Computed values

Q: What does PET-OMat-S+D3(BJ) (machine-learned potential) give for Y2InGaO6 (P-6m2, #187) (-2% [1-100] uniaxial strain)?
A: The atomic volume is 13.3 Å^3/atom.

Measurements on CuGaSeTe (I-42d) find a band gap of 1.4 eV (film, optical transmittance and reflectance).
Q: What does LDA+U give for CuGaSeTe (I2_12_12_1, #24) (under biaxial strain of +3% in the (001) plane)?
A: The calculated min. direct gap is 0.294 eV.

Q: What does PBE give for TaWC2 (P3m1) (-2.4% uniaxial strain along [1-100])?
A: The atomic volume is 13.4 Å^3/atom.

Task: estimate the r2SCAN result for Hf6NbC4N3 (R3m, #160) ((11-20) in-plane biaxial strain of +2%, no out-of-plane cell relaxation).
Answer: average distance from each atom to its closest neighbor 2.284 Å, shortest Hf–X distance (X in the first shell) 2.222 Å and longest Hf bond length in the first coordination shell 2.410 Å

Q: What does r2SCAN give for a sheet of MoW3Se6Te2 (remark: doubtful)?
A: The electron affinity χ is 3.42 eV.

Task: estimate the PET-OMAD-S (machine-learned potential) result for Cd4SSe2Te (P3m1) (-2% biaxial strain in the (0001) plane).
Answer: strain-induced change in total energy 5.533 meV atom⁻¹ and direction-averaged in-plane stress σip (positive for tension) -1.562 GPa

Q: What does PBEsol give for CdS (P63mc) (+1.5% uniaxial strain along [0001], other dimensions held)?
A: The strain-induced change in total energy is 1.435 meV atom⁻¹ and the uniaxial stress σ (positive in tension) is 1.449 GPa.

In the lab, unstrained NaNbO3 (Pbcm) shows a band gap of 3.4 eV (photoconductivity).
Task: estimate the PBE0 result for NaNbO3 (R3m, #160) (under biaxial strain of +2.4% in the (0001) plane).
Answer: calculated band gap Eg 4.54 eV

Measurements on ZnSiO3 (phase not stated) find a formation enthalpy of -2.616 eV/atom.
Q: What does r2SCAN give for ZnSiO3 (Pbcm, #57)?
A: The formation energy is -2.44 eV per atom.

Measurements on CuInS2 (I-42d) find a formation enthalpy of -221.7 kJ/mol.
Task: estimate the MS2 result for CuInS2 (R3m, #160) (remark: doubtful: it includes the strain energy of another functional's geometry).
Answer: formation energy -0.43 eV per atom

Q: What does LDA+U give for NiAs2O6 (P-31m) (+2% biaxial strain in the (0001) plane, other dimensions held)?
A: The net spin moment is 0.22 μB/atom.

Q: What does r2SCAN give for Li2ScInO4 (I-4m2, #119)?
A: The formation energy is -2.58 eV per atom.

Task: estimate the GFN1-xTB (tight binding) result for TlIn3N4 (P3m1).
Answer: polycrystalline shear modulus in the Voigt-Reuss-Hill approximation 25.90 GPa, Hill Young's modulus EH 69.43 GPa, single-crystal elastic constant C11 106.6 GPa, single-crystal elastic constant C12 54.41 GPa, single-crystal elastic constant C13 51.15 GPa and single-crystal elastic constant C33 127.0 GPa

Task: estimate the LDA result for WMo3Te8 (P-6m2, #187) (-3% [11-20] uniaxial strain).
Answer: atomic volume 23.9 Å^3/atom

Experimentally, unstrained HgTe (F-43m) has a density of 8.081 g/cm³ (single crystal, 290 K).
Q: What does PBE give for HgTe (P3221) (-0.5% biaxial strain in the (0001) plane)?
A: The unit cell dimension a is 4.720 Å, the c-axis length is 10.43 Å, the density is 8.125 g/cm³, the average distance from each atom to its closest neighbor is 2.740 Å, the shortest Hg–X distance (X in the first shell) is 2.740 Å and the longest Hg bond length in the first coordination shell is 2.740 Å.

Q: What does PBEsol give for SnSi2O6 (C2) (-1.5% biaxial strain in the (001) plane)?
A: The strain-induced change in total energy is 1.488 meV atom⁻¹ and the direction-averaged in-plane stress σip (positive for tension) is -0.920 GPa.